DFT results

Ga2AlPN2 [Imm2, no. 44] | r2SCAN meta-GGA | calculated VBM–CBM gap: 0.22 eV
Ag2HgI4 [P-42m, no. 111] | DFT (PBEsol) | conduction-band effective mass: 0.19 m0
bismuthinite (Bi2S3), +0.75% biaxial strain in the (100) plane | sX-LDA | calculated VBM–CBM gap: 1.68 eV [observed: unstrained Bi2S3 (Pnma): band gap = 1.3 eV (direct)]
YLuV2Se8 [I-4, no. 82], -0.75% biaxial strain in the (001) plane | BLYP | energy relative to the unstrained structure: 0.700 meV/atom | ⟨σ_∥⟩ (tension positive): -0.592 GPa
ordered Ta2W0.5Mo0.5 [P4/mmm, no. 123] | r²SCAN+rVV10 | volume: 17.0 Å^3/atom
W10AgAu [C2/m, no. 12] | DFT-LDA (remark: doubtful: it includes the strain energy of another functional's geometry) | ΔH_f: 0.33 eV/atom
Ta2RuAl [Immm, no. 71] | r2SCAN meta-GGA | λ_e-ph: 0.491 | electron MFP at 300 K: 5.128 nm
ScAl5N6 [P31m, no. 157] | RPA@r²SCAN | ΔH_f: -1.60 eV/atom
ordered ZnS0.8Te0.2 [R3m, no. 160] | Stillinger-Weber (force field) | lowest zone-center optical phonon frequency (negative if imaginary): 45.39 1/cm
Ni2Cu3 [P-3m1, no. 164] | r2SCAN meta-GGA | out-of-plane (c-axis) ρλ product: 10.62 10⁻¹⁶ Ω m²
ordered Sc0.5In0.5N [P3m1, no. 156] | PBEsol on HSE06 bands + spin-orbit coupling | 300 K electron mobility averaged over x, y and z: 687.7 cm2/V·s | electron mobility perpendicular to the c axis at 300 K: 841.8 cm2/V·s | μ_e along c at 300 K: 379.5 cm2/V·s | μ_e along the stress axis at 300 K: 841.8 cm2/V·s | mean electron mobility transverse to the applied stress at 300 K: 610.6 cm2/V·s | μ_h (300 K, directional average): 17.97 cm2/V·s
Sn4TiS4Se6 [P3m1, no. 156] | PET-OMAD-S+D3(BJ) (machine-learned potential) | ΔH_f: -0.59 eV/atom
PbO [Imm2, no. 44], -0.8% biaxial strain in the (001) plane | r2SCAN meta-GGA | volume: 19.9 Å^3/atom [observed: unstrained PbO (P4/nmm): volume = 19.65 Å³/atom (30 K, diffraction)]
ordered PbSnSe0.5S0.5Te [P2/m, no. 10] | DFT (PBEsol) | K_0: 51 GPa
As3BN4 [P-43m, no. 215] | SOGGA (remark: without LO-TO splitting) | ω_max(Γ): 780 1/cm
ordered Cd0.6Zn0.4Te [R3m, no. 160], +1.5% uniaxial strain along [11-20] | HSEsol | volume: 31.7 Å^3/atom
Au2ZnSiO4 [I-4], on the lattice of Ag2ZnSiO4 | HSEsol (remark: doubtful) | calculated VBM–CBM gap: 0.38 eV
BaIrGe [P4/nmm], +1.5% biaxial strain in the (001) plane | DFT (PBEsol) | volume: 26.4 Å^3/atom
LaPdSi [P-6m2, no. 187] | MACE-MPA-0 (machine-learned potential) | K_0: 73 GPa
NaLiCuPS4 [I-4, no. 82] | r2SCAN meta-GGA | lowest zone-center optical phonon frequency (negative if imaginary): 73.69 1/cm | ε_∞ (isotropic average): 5.062 | polarization-averaged long-wavelength refractive index: 2.250 | birefringence n_∥ − n_⊥ relative to the optic axis: 0.012
Cs3O4F [I4/mmm], on the lattice of Rb3O4F | HSE06 hybrid DFT | calculated VBM–CBM gap: 0.00 eV
PtAu2In [I-4m2, no. 119] | HSE06 hybrid DFT | D(E) averaged from about 0.2 eV below to about 0.2 eV above E_F: 0.262 states/eV per atom | mean magnitude of the group velocity on the Fermi surface: 11.15 10⁵ m/s
CaIr2O6 [P-31m, no. 162] | DFT-LDA | D(E) averaged from about 0.2 eV below to about 0.2 eV above E_F: 0.846 states/eV per atom | spin polarization around the Fermi energy: 60.29 % | maximum local spin moment: 0.412 μB
Cu2Ga2Sn [P-3m1, no. 164] | r2SCAN meta-GGA | volume: 17.4 Å^3/atom